Calculated properties

FeNiSb6 [Pn-3] by r2SCAN meta-GGA => cell volume per atom 23.5 A^3/atom
Nb4Tc4H [P4/mmm] by r2SCAN meta-GGA => cell volume per atom 14.5 A^3/atom
CCTO (CaCu3Ti4O12) by r2SCAN+U => cell volume per atom 10.1 A^3/atom; vs experiment: volume = 10.15 Å³/atom (diffraction)
tetragonal NbGaSn2 [I-42d] by r2SCAN+rVV10 => cell volume per atom 22.0 A^3/atom
orthorhombic K3TlZn2Si2Te8 [P222] by HSE06 hybrid DFT => cell volume per atom 32.2 A^3/atom
PrIr2Si2 [P4/nmm] by r2SCAN meta-GGA => cell volume per atom 17.3 A^3/atom
cubic Th2C3 [I-43d] by r2SCAN meta-GGA => cell volume per atom 15.7 A^3/atom
rhombohedral K2Sc2Se3 [R-3m] by r2SCAN meta-GGA => cell volume per atom 28.9 A^3/atom